trigonal Ir₁₂Zn₇Al₄Si (P3̄m1) by r2SCAN meta-GGA -> atomic volume 13.4 Å3/atom
cubic LiCu₃HfTe₄ (P4̄3m) by r2SCAN meta-GGA -> atomic volume 26.0 Å3/atom
rhombohedral ordered SrSn₀.₅Ge₀.₅Te₂ (R3̄m) by r2SCAN meta-GGA -> atomic volume 34.0 Å3/atom
tetragonal BaAu₂Sn₂ (P4/nmm) by r2SCAN meta-GGA -> atomic volume 26.4 Å3/atom; vs measured: volume 25.76 Å³/atom (273 K, diffraction)
orthorhombic BaSc₂Se₄ (Cmcm) by DFT (PBEsol) -> atomic volume 24.9 Å3/atom
Hf3GeSi2O12 (C2/c) by r2SCAN meta-GGA -> atomic volume 9.9 Å3/atom
trigonal AuI (P3₂21) by r2SCAN meta-GGA -> atomic volume 36.1 Å3/atom; vs measured: AuI (P42/ncm): volume 32.48 Å³/atom (diffraction)
trigonal Pd₄CuAg (P3̄m1) by r²SCAN-L -> atomic volume 15.1 Å3/atom
hexagonal Sc₂Mg₂Zr₄Nb₂Al₉ (P6̄m2) by r2SCAN meta-GGA -> atomic volume 18.5 Å3/atom
monoclinic La₅Al₃Ti₃O₁₈ (C2/m) by HSE06 hybrid DFT -> atomic volume 11.6 Å3/atom
monoclinic La₆(OH)As₅F (P2/m), no spin by r²SCAN+D4 -> atomic volume 25.1 Å3/atom
tetragonal Nb₃Mo₃Hg (P4/nmm) by r2SCAN meta-GGA -> atomic volume 17.5 Å3/atom
CuSbSe (Imm2) by r2SCAN meta-GGA -> atomic volume 25.2 Å3/atom
KIrS2 (P-3m1) by r2SCAN meta-GGA -> atomic volume 20.3 Å3/atom
triclinic Cr₈PaTiSn₇As₇O₄₈ (P1) by r²SCAN+U -> atomic volume 10.5 Å3/atom
hexagonal La₅Si₄ (P6/mmm) by r2SCAN meta-GGA -> atomic volume 27.1 Å3/atom; vs measured: La5Si4 (P41212): volume 27.78 Å³/atom (diffraction)